First-principles data

Cu4PdY [P-6m2, hexagonal]; r2SCAN; shear modulus 45.5 GPa; Young's modulus 122 GPa; Poisson ratio 0.34; density 8.19 g/cm³; hydrostatic bulk modulus 129 GPa; universal anisotropy index 0.16
La2MgIr4Ge3 [P-4m2]; r2SCAN; shear modulus 43.4 GPa; Young's modulus 118 GPa; Poisson ratio 0.37; density 11.3 g/cm³; hydrostatic bulk modulus 147 GPa; universal anisotropy index 0.41
TbPtGe [Pnma]; r2SCAN; shear modulus 59.9 GPa; Young's modulus 156 GPa; Poisson ratio 0.30; density 12.1 g/cm³; hydrostatic bulk modulus 130 GPa; universal anisotropy index 0.28
Mg14CrVO16 [Pmmm]; r²SCAN+U; shear modulus 116 GPa; Young's modulus 283 GPa; Poisson ratio 0.22; density 3.84 g/cm³; hydrostatic bulk modulus 167 GPa; universal anisotropy index 0.38
Mg2RhZn [Cmcm]; r2SCAN; shear modulus 39.7 GPa; Young's modulus 103 GPa; Poisson ratio 0.29; density 5.44 g/cm³; hydrostatic bulk modulus 82.4 GPa; universal anisotropy index 0.58
SnFeMgLaO6 [Pc, monoclinic]; r²SCAN+U; shear modulus 79.0 GPa; Young's modulus 206 GPa; Poisson ratio 0.30; density 6.08 g/cm³; hydrostatic bulk modulus 172 GPa; universal anisotropy index 0.04
AlCoTa [P-62m, hexagonal]; r2SCAN; shear modulus 103 GPa; Young's modulus 264 GPa; Poisson ratio 0.28; density 10.4 g/cm³; hydrostatic bulk modulus 198 GPa; universal anisotropy index 0.36
Sn2RhCa2 [C2/m, monoclinic]; r2SCAN; shear modulus 25.3 GPa; Young's modulus 66.3 GPa; Poisson ratio 0.31; density 5.48 g/cm³; hydrostatic bulk modulus 58.5 GPa; universal anisotropy index 0.17
CaMg2 [P63/mmc]; r2SCAN; shear modulus 22.6 GPa; Young's modulus 54.9 GPa; Poisson ratio 0.21; density 1.74 g/cm³; hydrostatic bulk modulus 31.9 GPa; universal anisotropy index 0.13; vs experiment: shear modulus 21.3 GPa (Voigt average from measured stiffnesses), Poisson's ratio 0.22 (single crystal, from measured single-crystal elastic constants), bulk modulus 31.5 GPa (single crystal, Hill average of measured single-crystal elastic constants)
Sr3Zn9Al2 [Immm]; r2SCAN; shear modulus 18.0 GPa; Young's modulus 47.2 GPa; Poisson ratio 0.31; density 5.33 g/cm³; hydrostatic bulk modulus 28.3 GPa; universal anisotropy index 21
InCuCoSc [F-43m, cubic]; r2SCAN; shear modulus 60.0 GPa; Young's modulus 152 GPa; Poisson ratio 0.26; density 7.32 g/cm³; hydrostatic bulk modulus 108 GPa; universal anisotropy index 0.94
BaSrC2O6 [C2/c, monoclinic]; r2SCAN; shear modulus 25.1 GPa; Young's modulus 66.2 GPa; Poisson ratio 0.32; density 3.94 g/cm³; hydrostatic bulk modulus 59.8 GPa; universal anisotropy index 1.2
hexagonal CaH2; r2SCAN; shear modulus 32.6 GPa; Young's modulus 80.5 GPa; Poisson ratio 0.23; density 2.10 g/cm³; hydrostatic bulk modulus 47.1 GPa; universal anisotropy index 0.91; vs experiment: CaH2 (orthorhombic, Pnma): density 1.9 g/cm³ (calculated from unit cell)
GaCa2N [Cmcm, orthorhombic]; r2SCAN; shear modulus 34.3 GPa; Young's modulus 84.2 GPa; Poisson ratio 0.23; density 3.35 g/cm³; hydrostatic bulk modulus 49.6 GPa; universal anisotropy index 0.31
Al5CoY [P4/mmm, tetragonal]; r2SCAN; shear modulus 78.9 GPa; Young's modulus 187 GPa; Poisson ratio 0.19; density 3.93 g/cm³; hydrostatic bulk modulus 99.9 GPa; universal anisotropy index 0.03
NbTaGe [Pnma, orthorhombic]; r2SCAN; shear modulus 105 GPa; Young's modulus 269 GPa; Poisson ratio 0.27; density 11.3 g/cm³; hydrostatic bulk modulus 198 GPa; universal anisotropy index 0.51
Mg3Si2 [C2/c, monoclinic]; r2SCAN; shear modulus 15.3 GPa; Young's modulus 41.9 GPa; Poisson ratio 0.37; density 2.25 g/cm³; hydrostatic bulk modulus 44.8 GPa; universal anisotropy index 33
BiNiLa [F-43m, cubic]; r2SCAN; shear modulus 40.2 GPa; Young's modulus 103 GPa; Poisson ratio 0.28; density 8.96 g/cm³; hydrostatic bulk modulus 76.7 GPa; universal anisotropy index 1.3
Rb2In2Te6O16 [P-1, triclinic]; r2SCAN; shear modulus 20.2 GPa; Young's modulus 50.5 GPa; Poisson ratio 0.25; density 5.11 g/cm³; hydrostatic bulk modulus 29.8 GPa; universal anisotropy index 1.3
C4H8Br2O2Zn [P2_1/c, monoclinic]; r²SCAN+rVV10; shear modulus 6.8 GPa; Young's modulus 17.5 GPa; Poisson ratio 0.29; density 2.59 g/cm³; hydrostatic bulk modulus 13.6 GPa; universal anisotropy index 1.7
GaCuNiLa [R3m, rhombohedral]; r2SCAN; shear modulus 32.8 GPa; Young's modulus 87.3 GPa; Poisson ratio 0.33; density 7.26 g/cm³; hydrostatic bulk modulus 85.0 GPa; universal anisotropy index 0.77
Cu3Au-type Ir3V; r2SCAN; shear modulus 234 GPa; Young's modulus 574 GPa; Poisson ratio 0.23; density 18.9 g/cm³; hydrostatic bulk modulus 349 GPa; universal anisotropy index 0.29
Rh3La4 [I-43d, cubic]; r2SCAN; shear modulus 17.3 GPa; Young's modulus 47.5 GPa; Poisson ratio 0.37; density 7.90 g/cm³; hydrostatic bulk modulus 60.8 GPa; universal anisotropy index 0.41
PtIrRhHf [Pmmm, orthorhombic]; r2SCAN; shear modulus 153 GPa; Young's modulus 385 GPa; Poisson ratio 0.26; density 18 g/cm³; hydrostatic bulk modulus 266 GPa; universal anisotropy index 0.30